First-principles data

titanium(III) oxybromide (TiOBr) (Pmmn, no. 59) was studied in r²SCAN+rVV10, where its cell volume per atom equals 17.9 Å³ per atom. When it is measured, the volume is 18.77 Å³/atom (diffraction). Y₂S₂Se (Imm2, no. 44) was studied in MACE-MPA-0+D3(BJ) (machine-learned potential), where its cell volume per atom equals 26.1 Å³ per atom. Within rev-vdW-DF2, the niobium telluride Nb₅Te₂ (I4/mmm, no. 139) (-2% biaxial strain in the (001) plane) is found to have a cell volume per atom of 20.6 Å³ per atom. the indium bismuth sulfide In₂BiS (P4/mmm, no. 123) was studied in PET-OMat-S (machine-learned potential), where its cell volume per atom equals 27.7 Å³ per atom.